- Sm<sub>2</sub>Te<sub>3</sub> in No. 71: HSE06 hybrid DFT (remark: 4f levels left out) theoretical minimum direct band gap 1.88 eV, theoretical E<sub>gap</sub> with SO coupling 0.82 eV [experiment: Sm2Te3 (Pnma): band gap = 0.7 eV]
- bismuthinite (Bi<sub>2</sub>S<sub>3</sub>): HSE06 hybrid DFT theoretical minimum direct band gap 2.00 eV [experiment: Bi2S3 (Pnma): smallest direct gap = 1.7 eV (electrodeposited film)]
- orthorhombic Bi<sub>2</sub>Se<sub>3</sub>: HSE06 hybrid DFT theoretical minimum direct band gap 1.53 eV [experiment: Bi2Se3 (R-3m): band gap = 0.3 eV (298 K)]
- NaSH in No. 11: HSE06 hybrid DFT theoretical minimum direct band gap 4.49 eV
- stannite Cu2ZnGeS4 in I-42m: HSE06 hybrid DFT theoretical minimum direct band gap 1.68 eV, theoretical E<sub>gap</sub> with SO coupling 1.67 eV [experiment: band gap = 2.25 eV (stannite, 300 K, direct)]
- CaTi(BO<sub>3</sub>)<sub>2</sub> in No. 148: HSE06 hybrid DFT theoretical minimum direct band gap 4.91 eV
- Pb<sub>2</sub>MgWO<sub>6</sub> in No. 225: HSE06 hybrid DFT theoretical minimum direct band gap 3.84 eV, theoretical E<sub>gap</sub> with SO coupling 3.43 eV, calculated density 9.44 g cm⁻³, decomposition energy (negative if stable) 44 meV per atom [experiment: Pb2MgWO6 (C2221): density = 9190 kg/m³, or 9.19 g/cm³]
- Ga<sub>2</sub>SnTe in No. 122: HSE06 hybrid DFT theoretical minimum direct band gap 0.69 eV, theoretical E<sub>gap</sub> with SO coupling 0.49 eV
- Ruddlesden–Popper Ba<sub>3</sub>Sn<sub>2</sub>O<sub>7</sub>: HSE06 hybrid DFT theoretical minimum direct band gap 3.97 eV
- NaLaFeH<sub>6</sub> in No. 216: r2SCAN meta-GGA theoretical minimum direct band gap 2.09 eV
- FeGa<sub>2</sub>O<sub>4</sub> in No. 74: r2SCAN+U theoretical minimum direct band gap 0.73 eV
- CsMg<sub>4</sub>P<sub>3</sub> in No. 166: HSE06 hybrid DFT theoretical minimum direct band gap 2.09 eV, theoretical E<sub>gap</sub> with SO coupling 1.80 eV